Compound & Space group & Case & Method & Remark & Result & experiment \\
\hline
La2SiP(010) & Cmcm, No. 63 & - & the study of adsorption in HSE06+D4 (starting from r²SCAN's structures) & - & O* adsorption energy ΔE_ads (hybrid DFT, HSE06+D4) -1.66 eV; S* adsorption energy ΔE_ads (hybrid DFT, HSE06+D4) -2.85 eV; oxygen adsorption energy minus sulfur adsorption energy using HSE06 with the D4 dispersion correction 1.195 eV & - \\
Mg5Te4Se & P3m1, No. 156 & - & evGW0 from r²SCAN & - & lowest direct quasiparticle bandgap at the evGW₀ level 3.73 eV & - \\
ZrTaSb & I4/mmm, No. 139 & - & DFT (PBEsol) & - & net magnetization 0.0 Bohr magnetons per atom & - \\
Ag2CuAsO4 & P1, No. 1 & - & derived from HSE06, and from the study of doping limits (r²SCAN, against HSE06's band edges) & - & width of the Fermi-level window between the doping limits 1.33 eV & - \\
SrGe7N10 & Pc, No. 7 & - & an optimally tuned hybrid with spin-orbit coupling & - & calculated energy gap 4.2 eV & - \\
orthorhombic perovskite ScCrO3 & - & transition: Néel & r²SCAN fit to orders, Monte Carlo & - & T_N (fit to magnetic configurations) 61 K & Néel temperature 73 K (by magnetic susceptibility and heat capacity) \\
Cu2NiSiO5 & C2/m & - & r²SCAN+U & - & net magnetization 0.0 Bohr magnetons per atom & - \\
HfMoSi(112) & Pnma, No. 62 & - & r2SCAN meta-GGA & - & surface energy 2.5 J/m² & - \\
ZrFe3 & P3m1, No. 156 & - & r2SCAN meta-GGA & - & shear elastic modulus 82 GPa; E 207 GPa & - \\
Ag2CuPS4 & Pmn2_1, No. 31 & - & HSE06 hybrid DFT & - & net magnetization 0.0 Bohr magnetons per atom & - \\
LiYB & Cmcm, No. 63 & - & r2SCAN meta-GGA & - & theoretical density 3.08 g/cm3; energy above the lowest-energy combination of other phases 24 meV/atom; cohesive energy per atom 4.25 eV per atom; density of states at the Fermi level 0.56 per eV per atom & - \\
Sc3PdAl3Ge2 & P-62m, No. 189 & - & r²SCAN+rVV10 & - & formation energy from the elements -0.9 eV per atom & - \\
Y4HfN4 & R-3m & - & r2SCAN meta-GGA & with spin-orbit coupling & energy above the lowest-energy combination of other phases 61 meV/atom & - \\
InGaBr4 & P2/c, No. 13 & - & r²SCAN+rVV10 & - & theoretical density 4.21 g/cm3; energy above the lowest-energy combination of other phases -7 meV/atom; cohesive energy per atom 2.83 eV per atom & - \\
Ca2ZnAsN & P2_1/m, No. 11 & start: r²SCAN & GW (G₀W₀@r²SCAN) & - & calculated energy gap 1.8 eV & - \\
Ag2ZnSnTe4 & I-4, No. 82 & neutral zinc vacancy & r2SCAN meta-GGA & - & ΔM_tot per vacancy 0.00 μ_B & - \\